Benchmark for C16H12CdN10O6 (P-1)

### Volume
| source | value | notes |
|---|---|---|
| lab | 11.40 Å³/atom | 293 K, diffraction |
| r2SCAN+rVV10 | 10.52 Å³/atom | calculated |